Calculated properties

We ran DFT-r2SCAN on GeC [P3m1] (-1.5% biaxial strain in the (0001) plane) and found that its strain along the (0001) plane normal is 0.330 %.
When Bi2Se3 (R-3m) is measured, the volume is 28.38 Å³/atom (diffraction). We ran MACE-MPA-0+D3(BJ) (machine-learned potential) on rhombohedral Bi2Se3 and found that its volume is 28.3 Å³/atom.
When NiMn3N [Pm-3m] (+1.5% strain along [001], no Poisson relaxation) is calculated with DFT-PBE, the computed energy band gap is 0.00 eV.
When InAuRb2I6 [P4/mmm] is calculated with PET-OMat-S (machine-learned potential), the incompressibility is 19 GPa.